* GaAl2As3 (I-4m2), -1% biaxial strain in the (001) plane: GFN1-xTB (tight binding) volume per atom 22 Å³/atom
* TaMoS₄ (P3̄m1), +0.8% biaxial strain in the (10-10) plane: PBE+D3(BJ) volume per atom 18 Å³/atom
* C (Fd-3m), +2% biaxial strain in the (110) plane: PET-OMat-S+D3(BJ) (machine-learned potential) volume per atom 6 Å³/atom; vs experimental value: unstrained C (Fd-3m): volume = 5.67 Å³/atom (diffraction)
* SnPtS₂Se₂ (P2/m): r²SCAN+D3(BJ) volume per atom 23 Å³/atom
* CsCl-type ZrRu, at 2 GPa: PET-OMat-S (machine-learned potential) volume per atom 17 Å³/atom; vs experimental value: ZrRu (Pm-3m) at ambient pressure: volume = 17.16 Å³/atom (diffraction)
* W₂SeTe₃ (P3̄m1), at 4 GPa: SevenNet-0+D3(BJ) (machine-learned potential) volume per atom 22 Å³/atom
* Ge₅STe₄ (Cm), -1.2% biaxial strain in the (001) plane: r2SCAN volume per atom 26 Å³/atom
* IrPtGe₂ (Pmn2₁), -0.8% biaxial strain in the (001) plane: PBEsol volume per atom 16 Å³/atom